Compound  Theory  Remark  E_f [eV/atom]  experiment
Ti2Ni-type Hf₂Rh  optB88-vdW  doubtful: it includes the strain energy of another functional's geometry  -0.6  formation enthalpy = -201 kJ/mol (give or take 0.016)